{"compound": "ScHCl2", "space_group": "P63/mmc", "method": "r2SCAN", "V/N [A^3/atom]": 18}
{"compound": "Au3Cs4F13", "space_group": "C2, monoclinic", "method": "r2SCAN", "V/N [A^3/atom]": 21}
{"compound": "Cd2SI2", "space_group": "P3m1, trigonal", "method": "r²SCAN+D3", "exfoliation energy (E_exf) [meV Å⁻²]": 21.7}
{"compound": "Fe2GeS4", "space_group": "Pmn21", "method": "r2SCAN", "maximal altermagnetic spin-splitting energy [eV]": 0.05, "average altermagnetic (AM) splitting of opposite-spin bands [eV]": 0.012, "energy gain of the most stable altermagnetic configuration over the lowest non-altermagnetic one [meV per magnetic atom]": 4.2}
{"compound": "ZrHfSrBaO6", "space_group": "F-43m, cubic", "method": "r2SCAN", "net magnetic moment μ [μB/atom]": 0.0}
{"compound": "CdI2-type nickel dioxide", "method": "r2SCAN", "V/N [A^3/atom]": 10}
{"compound": "CoFe3ScLu", "space_group": "P63mc, hexagonal", "method": "r2SCAN", "crystal density [g/cm^3]": 8.20, "energy above the convex hull of competing phases [meV/atom]": 25, "cohesive energy [eV atom⁻¹]": 4.69, "Fermi-level density of states [per eV per atom]": 0.31}
{"compound": "MgCu2O2", "space_group": "P-3m1, trigonal", "method": "PBE", "J_s [T]": 0.03, "magnitude of the spin polarisation of the Fermi-level density of states [%]": 49, "lowest energy among non-FM spin configurations, referenced to FM [meV per magnetic atom]": 0.0}
{"compound": "chromium(III) fluoride", "space_group": "Cmcm, orthorhombic", "method": "r²SCAN+U", "net magnetic moment μ [μB/atom]": 0.0}
{"compound": "Mo2KF6", "space_group": "I-4m2, tetragonal", "method": "r²SCAN+U", "crystal density [g/cm^3]": 3.50}
{"compound": "VMoMn", "space_group": "I4mm", "method": "r2SCAN", "site magnetic moment (max.) [μB]": 2.91, "J_s [T]": 0.00, "magnitude of the spin polarisation of the Fermi-level density of states [%]": 0.0}
{"compound": "SnRu2Pa2", "space_group": "Cmmm, orthorhombic", "method": "r2SCAN", "crystal density [g/cm^3]": 11.97, "energy above the convex hull of competing phases [meV/atom]": -32, "cohesive energy [eV atom⁻¹]": 6.35, "Fermi-level density of states [per eV per atom]": 0.76}
{"compound": "Rh2Te", "space_group": "Pnma, orthorhombic", "method": "PBE", "elastic shear modulus [GPa]": 28.2, "modulus of elasticity [GPa]": 80}
{"compound": "AgCd2GaTe4", "space_group": "I-4", "method": "HSE06", "theoretical minimum direct band gap [eV]": 1.18, "crystal density [g/cm^3]": 5.73, "energy above the convex hull of competing phases [meV/atom]": 10}
{"compound": "CoBa4O5", "space_group": "Cmcm, orthorhombic", "method": "r²SCAN+U", "crystal density [g/cm^3]": 5.92}
{"compound": "Cr3O4", "space_group": "Immm", "method": "r2SCAN", "theoretical band gap E_g [eV]": 0.0}
{"compound": "CoMn2O4", "space_group": "I41/amd", "method": "r²SCAN+U+rVV10", "remark": "the magnetic order is undecided", "net magnetic moment μ [μB/atom]": 0.0, "measured": "CoMn2O4 (spinel): saturation moment per atom 0.014 μB (4 K)"}
{"compound": "RhLiK2F6", "space_group": "Fm-3m, cubic", "method": "r2SCAN", "V/N [A^3/atom]": 13}
{"compound": "Au2I3Br", "space_group": "P-1", "method": "optB86b-vdW", "V/N [A^3/atom]": 33}
{"compound": "samarium calcium oxyborate", "space_group": "Cm, monoclinic", "method": "PBE", "formation energy [eV atom⁻¹]": -3.0}
{"compound": "gallium suboxide", "space_group": "P-3m1, trigonal", "method": "r²SCANh", "V/N [A^3/atom]": 16}
{"compound": "TiZr2Cl6", "space_group": "Cm, monoclinic", "method": "HSE06", "theoretical band gap E_g [eV]": 1.3}
{"compound": "HfZn2Ca2N4", "space_group": "R-3m, rhombohedral", "method": "HSE06", "theoretical band gap E_g [eV]": 1.7}
{"compound": "MnSiB", "space_group": "Cmcm, orthorhombic", "system": "nonmagnetic calculation", "method": "r2SCAN", "bulk modulus K [GPa]": 237}
{"compound": "Cs3NiO6", "space_group": "P-1, triclinic", "method": "r²SCAN+U", "V/N [A^3/atom]": 23}
{"compound": "MnO2", "space_group": "P63/m", "method": "r²SCAN+U", "site magnetic moment (max.) [μB]": 2.61, "J_s [T]": 0.00, "lowest energy among non-FM spin configurations, referenced to FM [meV per magnetic atom]": -21, "measured": "MnO2 (P42/mnm): ordered moment 2.34 μB (for Mn)"}
{"compound": "TiCrMn2O6", "space_group": "P1, triclinic", "method": "r²SCAN+U", "crystal density [g/cm^3]": 4.86}
{"compound": "bismuthinite (Bi2S3)", "space_group": "Pnma", "method": "PBE", "V/N [A^3/atom]": 27, "measured": "volume 25.35 Å³/atom (diffraction)"}
{"compound": "MnCuTeI", "space_group": "I212121, orthorhombic", "method": "r2SCAN", "theoretical minimum direct band gap [eV]": 1.66}
{"compound": "CaSr2Br6", "space_group": "Pnma, orthorhombic", "method": "r²SCAN+rVV10", "net magnetic moment μ [μB/atom]": 0.0}
{"compound": "Ag2BaS2", "space_group": "I4/mmm, tetragonal", "method": "HSE06", "formation energy [eV atom⁻¹]": -1.0}
{"compound": "K6PdPt2", "space_group": "Immm", "system": "no spin", "method": "PBE", "V/N [A^3/atom]": 38}